Computed values

| Compound | Space group | System | Method | Remark | Result | experimental value |
|---|---|---|---|---|---|---|
| AgLiF2 | C2/m, monoclinic | - | SevenNet-0 (machine-learned potential) | - | energy of formation -1.94 eV/atom | - |
| SnGe3O8 | C2/m | +1% uniaxial strain along [001] | DFT-LDA | - | longest distance from Sn to its first shell of neighbours 2.029 Å; mean transverse strain -0.370 % | - |
| SnRbCsCl6 | F-43m, cubic | - | SevenNet-0 (machine-learned potential) | - | energy of formation -1.59 eV/atom | - |
| ordered Mg0.5Cd0.5S0.5Se0.5 | Pmm2, orthorhombic | under uniaxial strain of +1% in the [010] direction, other dimensions fixed | DFT (PBEsol) | - | mean distance to the nearest neighbour 2.527 Å; shortest distance from Mg to its first shell of neighbours 2.469 Å; longest distance from Mg to its first shell of neighbours 2.570 Å | - |
| BaIn2Al2 | Imm2 | - | SevenNet-l3i5 (machine-learned potential) | - | energy of formation -0.31 eV/atom | - |
| AlBaSiH | P3m1, trigonal | - | GW (G0W0@PBE) | doubtful: the step to a band edge, which was taken from another method's bands, may not hold here | calculated smallest direct gap 1.450 eV | - |
| Li2CuBi | Fm-3m | at 16 GPa | WC | - | calculated band gap 0.00 eV | - |
| Pb2KO6I | Fm-3m, cubic | - | MACE-MPA-0 (machine-learned potential) | - | energy of formation -0.96 eV/atom | - |
| ordered Ga0.75Al0.25As | P3m1, trigonal | uniaxial strain ∥ [0001]: -1.5% | DFT (PBEsol) | - | volume 22.8 Å³/atom | - |
| ordered ZnS0.5Se0.5 | P-4m2, tetragonal | under uniaxial strain of -1.5% in the [100] direction, other dimensions fixed | HSE06@PBE | - | calculated smallest direct gap 2.743 eV | - |
| CdPbSe2 | R-3m, rhombohedral | +1.5% (0001) biaxial strain | r2SCAN meta-GGA | - | hole mass (harmonic mean over directions) 0.374 m_e; energy relative to the unstrained cell 3.211 meV/atom; mean in-plane stress, positive in tension 1.298 GPa | - |
| TiO2 (titanium dioxide) | P3_121, trigonal | - | HSE06 hybrid DFT | - | calculated band gap 4.89 eV | TiO2 (phase not stated): band gap 3.2 eV (bulk) |
| NbLiNaO2 | Cm, monoclinic | fixed NaLiVO2 cell | DFT (PBE) | - | mean distance to the nearest neighbour 2.113 Å; mean distance from the Nb site to its 6 nearest neighbours 2.210 Å | - |
| NbTaTiN3 | P3m1, trigonal | under 5 GPa | DFT (PBE) | - | density of states within about 0.2 eV of the Fermi level 0.409 states/eV per atom | - |
| Ge2Al2S5 | P-3m1, trigonal | - | DFT (PBE) | doubtful | density of states within about 0.2 eV of the Fermi level 0.036 states/eV per atom | - |
| GaAsP2Se6 | P2_1, monoclinic | +1% (100) biaxial strain | DFT (PBE) | - | calculated smallest direct gap 0.523 eV | - |
| zinc-blende hafnium carbide | - | - | DFT (PBEsol) | - | energy of formation -0.29 eV/atom | HfC (NaCl type, Fm-3m): formation enthalpy -219 kJ/mol, or -1.13 eV/atom |
| Cu2Bi2Cr2O9 | P21/c | - | PBE+U | - | volume 14.8 Å³/atom | - |
| ordered Sc0.75Ga0.25N | P4/mmm, tetragonal | shear strain of +1.2% between the [100] and [001] directions | PBE0 | - | calculated smallest direct gap 1.949 eV | - |
| B2 CoFe | Pm-3m, cubic | - | DFT-LDA | - | volume 10.6 Å³/atom | volume 11.66 Å³/atom (diffraction) |
| Cu5V2O6 | P1, triclinic | - | PBE+U | - | energy of formation -1.40 eV/atom | - |
| Al2BiLaO6 | R32, rhombohedral | -4.5% (0001) biaxial strain | DFT (PBE) | - | energy relative to the unstrained cell 64.61 meV/atom; mean in-plane stress, positive in tension -21.82 GPa | - |
| MgCd5S5Se | P31m, trigonal | - | DFT (PBEsol) | - | mean electron mass 0.14 m_e | - |
| TaPO5 | C2/c, monoclinic | -3.6% (100) biaxial strain | DFT (PBEsol) | - | energy relative to the unstrained cell 22.82 meV/atom; mean in-plane stress, positive in tension -7.812 GPa | - |
| TiSi3C4 | P3m1, trigonal | -0.8% (0001) biaxial strain | DFT (PBEsol) | - | lattice constant a 3.097 Å; lattice constant c 20.79 Å; density 3.464 g/cm³; mean distance to the nearest neighbour 1.902 Å; shortest distance from Ti to its first shell of neighbours 1.955 Å; longest distance from Ti to its first shell of neighbours 2.069 Å | - |
| ordered Zr0.5Ti0.5GeSi | C2, monoclinic | +3% (001) biaxial strain | r2SCAN meta-GGA | - | volume 17.0 Å³/atom | - |
| In2Zr3Ca3N2 | P-4m2, tetragonal | fixed Sr3Zr3In2N2 cell | DFT (PBEsol) | - | mean distance to the nearest neighbour 2.547 Å; mean distance from the Ca site to its 2 nearest neighbours 2.449 Å | - |
| ordered In0.25Ga0.75As | P-4m2, tetragonal | - | PET-OMat-S+D3(BJ) (machine-learned potential) | - | volume 24.3 Å³/atom | - |
| CdPbO2 | Cm, monoclinic | fixed SnCdO2 cell | DFT-LDA | - | calculated band gap 1.28 eV | - |
| AlFeLa2O6 | Fm-3m, cubic | under 5 GPa | r2SCAN+rVV10 | - | largest spin moment on one atom 3.883 μB | - |
| Co4NdP12 | Im-3, cubic | - | DFT (PBE) | - | energy of formation -0.56 eV/atom | - |
| Ge5S2Te3 | I4/mmm | - | PET-MAD-S 1.6 (machine-learned potential) | - | energy of formation -0.02 eV/atom | - |